MnSb2S4 (R-3m) by r²SCAN+rVV10, with PBEsol+U's ε∞ -> ε_s 65.5
Nb2In7N (P-3m1), (0001) face by DFT (r2SCAN) -> surface energy σ 0.30 J m-2
Pt2B (P42/mnm), (110) face by DFT (r2SCAN) -> surface energy σ 1.33 J m-2
W3Ir (P63/mmc) by DFT (r2SCAN) -> magnetic moment 0.00 μ_B/atom
Cd3ZnTe4 (I-42m) by HSE06+D3 -> theoretical energy gap 1.83 eV
ZnAl2GeN4 (Pmn21) by DFT (r2SCAN) -> V/N 10.9 A^3/atom
Rb2HgGe (Cmcm) by DFT (r2SCAN) -> V/N 37.2 A^3/atom
zinc-blende GeC by HSEsol -> theoretical direct band gap 4.75 eV, mass per unit volume 6.03 g/cc
Ni4Nb2O9 (P3c1) by r²SCAN+U -> V/N 10.6 A^3/atom; vs experimental value: Ni4Nb2O9 (Pbcn): volume = 10.57 Å³/atom (diffraction)
Ti4Ag9C3 (R-3m) by DFT (PBEsol) -> lowest principal resistivity ρ_min at 300 K (phonon scattering only) 6.43 micro-ohm cm, ratio of the resistivity along the least conductive direction to that along the most conductive 4.13, phonon contribution to the electrical resistivity at 77 K (Ziman formula) 1.22 micro-ohm cm, phonon-limited TCR at 300 K 0.404 % per K, Drude transport lifetime τ_tr at T = 300 K 27.3 fs, plasma frequency (PBEsol) 4.57 eV
Ba2MgAsP (Cmc21) by r²SCAN+rVV10 -> V/N 31.2 A^3/atom
Mg2GeSe3 (Imm2) by r²SCAN+rVV10 -> bulk modulus K 62 GPa
Nb4C3Br2 (P-3m1), spin-orbit: if heavy by isotropic Eliashberg theory in r²SCAN -> superconducting T_c within the isotropic approximation to Eliashberg theory 5.2 K
Mn2PtO6 (Pnnm) by r²SCAN+U -> mass per unit volume 7.58 g/cc, formation energy ΔE_cp relative to the most competing phases 6 meV atom⁻¹
ScIrTe (Pnma) by r²SCAN+rVV10 -> mass per unit volume 10.32 g/cc, formation energy ΔE_cp relative to the most competing phases 308 meV atom⁻¹, E_coh per atom 5.55 eV/atom, DOS at E_F 0.15 per eV per atom
gamma-MgH2 (Pbcn) by hybrid DFT (HSE06) -> theoretical energy gap 4.74 eV
La2O2Te (I4/mmm) by r²SCAN+rVV10 -> magnetic moment 0.00 μ_B/atom
AgZnGeTe3 (P21/c) by MPB, on r²SCAN with the gap of HSE06 -> minimum waveguide pitch (two guides, λ = 1550 nm) 1160 nm
ordered Ga0.75Al1.25O3 (R3), temperature: 300 by DFT (r2SCAN) -> r2SCAN Boltzmann-transport lattice thermal conductivity κ_l along the best-conducting direction at 300 K 17.84 W/m·K, Tr(κ_L)/3 of the isotopically pure material at 300 K (BTE, r2SCAN functional) 15.63 W/m·K, four-phonon scattering fraction for heat-carrying modes at 300 K from the Boltzmann transport equation with r2SCAN 2.8 %, phonon mean free path at 50% cumulative lattice thermal conductivity at 300 K (BTE, r2SCAN) 102.7 nm, lattice thermal conductivity κ_a at 300 K from r2SCAN BTE calculations 14.39 W/m·K, component of the lattice thermal conductivity tensor along b at 300 K (DFT-r2SCAN, BTE) 14.39 W/m·K
BaCa2Te3 (P-3m1) by DFT (r2SCAN) -> mass per unit volume 4.60 g/cc, formation energy ΔE_cp relative to the most competing phases 26 meV atom⁻¹, E_coh per atom 4.13 eV/atom
CaNiBN (P4/nmm) by DFT (r2SCAN) -> formation energy ΔE_cp relative to the most competing phases -59 meV atom⁻¹, DOS at E_F 0.12 per eV per atom
BiInS2 (P63/mmc) by r²SCAN+rVV10 -> ΔH_f -0.55 eV/atom
Ba2Mg4BiSb3 (P-3m1) by DFT (r2SCAN) -> bulk modulus K 39 GPa
NaCu3TiSe4 (P-43m), temperature: 300 by DFT (r2SCAN) -> r2SCAN BTE lattice thermal conductivity along c at 300 K 1.60 W/m·K
MnGeP2 chalcopyrite by hybrid DFT (HSE06) -> theoretical direct band gap 2.35 eV
PbGaSbO6 (P42nm) by DFT (r2SCAN) -> bulk modulus K 188 GPa
KFeS2 (Pbca), (010) face by DFT (r2SCAN) (remark: may be polar) -> surface energy σ 0.54 J m-2
ordered In0.75GaAl0.25Se3S2 (P1) by r²SCAN+rVV10 -> V/N 24.9 A^3/atom
Ag2HgSiTe4 (I-4) by DFT (r2SCAN) -> mass per unit volume 6.27 g/cc, formation energy ΔE_cp relative to the most competing phases -5 meV atom⁻¹, E_coh per atom 2.63 eV/atom
TiO2(B) (C2/m) by DFT (r2SCAN) -> bulk modulus K 199 GPa; vs experimental value: TiO2 (rutile, P42/mnm): bulk modulus = 215 GPa
In4Ge(PF6)4Cl2 (C2), gap: G0W0 by derived from HSE06, and from the Bethe-Salpeter equation (on r²SCAN's bands, from G0W0's gap), with any spin-orbit correction -> lowest bright exciton energy (incl. any SOC shift) 5.79 eV
Be3MoN4 (P-43m) by hybrid DFT (HSE06) -> ΔH_f -0.77 eV/atom